First-principles data

SnSSe (Cm) by HSE06@PBE -> theoretical smallest direct gap 1.412 eV
Mg2PtGa (F-43m) by r2SCAN meta-GGA -> average DOS within approximately ±0.2 eV of the Fermi level 0.248 states/eV per atom, mean magnitude of the group velocity on the Fermi surface 10.60 10⁵ m/s
BST 50/50 (BaSrTi2O6) (Pm), (001) plane strained biaxially by +1.2% by rigid-ion Morse (force field) (remark: doubtful) -> average volume per atom 12.6 Å3/atom
cubic SrTiO3 (Pm-3m), +0.5% uniaxial strain along [111] by rev-vdW-DF2 -> average volume per atom 12.1 Å3/atom; vs measured: unstrained SrTiO3 (Pm-3m): volume 11.85 Å³/atom (diffraction)
MgKSb (P4/nmm), (110) plane strained biaxially by -1.5% by r2SCAN+D4 -> average volume per atom 30.9 Å3/atom; vs measured: unstrained MgKSb (P4/nmm): volume 31.65 Å³/atom (diffraction)
Zn2SSe (P-4m2) by DFT-LDA -> lowest optical-branch frequency at the BZ center (negative for an imaginary mode) 80.97 cm⁻¹
CuCoRu2 (Pmm2) by DFT (PBEsol) -> lattice parameter along the a axis 2.616 Å, unit-cell parameter b 4.175 Å, c 4.486 Å, ρ_calc 11.00 g/cc, average nearest-neighbor distance ⟨dNN⟩ 2.553 Å
Cu6MoZr (Pmm2) by DFT (PBE) -> lattice parameter along the a axis 4.319 Å, unit-cell parameter b 5.759 Å, c 4.425 Å, ρ_calc 8.574 g/cc, average nearest-neighbor distance ⟨dNN⟩ 2.576 Å
VS2 (P42/mnm) by DFT (PBEsol) -> ρ_calc 3.789 g/cc, average nearest-neighbor distance ⟨dNN⟩ 2.279 Å, lattice parameter along the a axis 5.672 Å, c 3.135 Å, average nearest-neighbor distance at the 6-coordinate V site 2.305 Å
PbSbAsO6 (P-31c), (0001) plane strained biaxially by -1.2% by DFT (PBEsol) -> perpendicular strain ε⊥ along the (0001) normal 1.277 %
chromic chloride (CrCl3), 2D sheet, isotropic in-plane strain of +1% by DFT-LDA -> electron affinity (EA) 4.95 eV
cubic perovskite PdCaH3 by DFT (PBE) -> average volume per atom 10.3 Å3/atom